Simulation summary

Compound; Symmetry; Functional; Volume [Å3/atom]; experiment
Y₆AsS₅; C2/m, No. 12; PET-MAD-S 1.6 (machine-learned potential); 21.7; -
NiAl₆; R-3, No. 148; DFT-r2SCAN; 14.7; -
Sb₂Te₂Se; Cm, No. 8; PET-OMat-S+D3(BJ) (machine-learned potential); 30.0; Sb2Te2Se (R-3m): volume 30.32 Å³/atom (302 K, diffraction)
PtNi₄CuAl₄; Amm2, No. 38; DFT-r2SCAN; 12.1; -